Calculated properties

formula	symmetry	case	method	remark	volume [Å³ per atom]	measured
CoPtNiSi₆	P3m1	-	DFT (PBEsol)	-	13.7	-
GeSi₂O₆	C2	+1% axial strain in the [001] direction	DFT (PBEsol)	-	13.1	-
CrS2	P-3m1	-	DFT-LDA	doubtful: the cells may be in different spin or electronic states, so their differences needn't come from the stated change	15.7	-
W3Al5	Pmmm	-	PET-OMAD-S (machine-learned potential)	-	15.0	-
Sc₂Ge₂Te₅	P-3m1	(10-10)-plane biaxial strain: +1.6%	rev-vdW-DF2	-	29.2	-
Sr₂SnPbO₆	I4/m	-	MACE-MPA-0 (machine-learned potential)	-	14.5	-
Ni₅Ga₃	Cmmm	+3% axial strain in the [100] direction	DFT (PBE)	-	12.1	unstrained Ni5Ga3 (Cmmm): volume 11.92 Å³/atom (diffraction)
Nb₂CN	Imma	-	PET-OMat-S (machine-learned potential)	-	11.3	-